Calculated properties

1. InSc2N3 (I4/mmm, No. 139): PBEsol V/N 12 A^3/atom
2. Ca2BN2Cl (Pnma, No. 62): PET-OMat-S (machine-learned potential) V/N 17 A^3/atom; vs observed: volume = 16.94 Å³/atom (diffraction)
3. GaScInN3 (Cc): PBEsol (remark: doubtful: it relaxed to a cell whose proportions differ from the given one's by over 8%) V/N 14 A^3/atom
4. Sb7PS12 (Pm, No. 6): rev-vdW-DF2 V/N 24 A^3/atom
5. Au4Cs2AsP (Amm2, No. 38): TPSS V/N 34 A^3/atom
6. Zn6Cu5Pt (Immm, No. 71): r²SCAN (remark: doubtful: it relaxed to a cell whose proportions differ from the given one's by over 8%) V/N 13 A^3/atom
7. Fe4Si5Ge3 (C2, No. 5): TPSSh V/N 15 A^3/atom
8. Al3PtTiTa (P63mc, No. 186): EAM (force field) (remark: doubtful: it relaxed to a cell whose proportions differ from the given one's by over 8%) V/N 17 A^3/atom
9. Nb3Ta5 (P4/mmm, No. 123): PBEsol V/N 18 A^3/atom
10. YNp3H8 (Pm-3m): MACE-MPA-0 (machine-learned potential) V/N 12 A^3/atom
11. InAl4Sb5 (I-4): PET-OMat-S (machine-learned potential) V/N 31 A^3/atom
12. Cu3PtY3La (Pmm2, No. 25): vdW-DF2 V/N 24 A^3/atom
13. CoGaZr4 (I422, No. 97): MACE-MPA-0 (machine-learned potential) V/N 19 A^3/atom
14. AuNiPd2 (R-3m, No. 166): r²SCAN V/N 15 A^3/atom
15. ZnFrI3 (Cmc21, No. 36): HSE06 V/N 50 A^3/atom
16. Ga4NbVP2O16 (I-4): SG4 V/N 18 A^3/atom
17. GaIrO4 (I41md, No. 109): HISS V/N 10 A^3/atom
18. Cs2SnBrCl3I2 (Fmm2): HSE06 V/N 39 A^3/atom
19. TiHf2Zr3GeSi2 (Amm2, No. 38): r²SCAN V/N 19 A^3/atom
20. Ag2Te3 (Immm, No. 71): PET-OMAD-S (machine-learned potential) V/N 28 A^3/atom
21. Sn2HfS5Se (Cm, No. 8): HSE06+D3 V/N 24 A^3/atom
22. Sn2ZrS2Se4 (C2/m, No. 12): HSE06+D3 V/N 26 A^3/atom
23. Cr3Si-type PtMo3: EAM (force field) V/N 16 A^3/atom; vs observed: volume = 15.50 Å³/atom (diffraction)
24. η-UO3: HSE06 V/N 14 A^3/atom; vs observed: UO3 (Pm-3m): volume = 18.06 Å³/atom (diffraction)
25. Ni4PtFe2 (Cm, No. 8): PET-OMat-S (machine-learned potential) V/N 12 A^3/atom
26. CdCu2GeS4 (I-42m, No. 121): LDA V/N 19 A^3/atom; vs observed: CdCu2GeS4 (Pmn21): volume = 19.85 Å³/atom (diffraction)
27. In4Pd5Zr (P4/mmm, No. 123): PBEsol V/N 17 A^3/atom
28. CdPb4S3Se2 (R3m, No. 160): r²SCAN V/N 26 A^3/atom
29. WTe3O12 (R-3, No. 148): MACE-MPA-0 (machine-learned potential) V/N 12 A^3/atom
30. chalcopyrite ZnSiP2: MACE-MPA-0 (machine-learned potential) V/N 20 A^3/atom
31. Rh12NbHf3 (Im-3m, No. 229): PBEsol V/N 15 A^3/atom
32. Sn2Pd3Au2 (C2/m, No. 12): PBEsol V/N 17 A^3/atom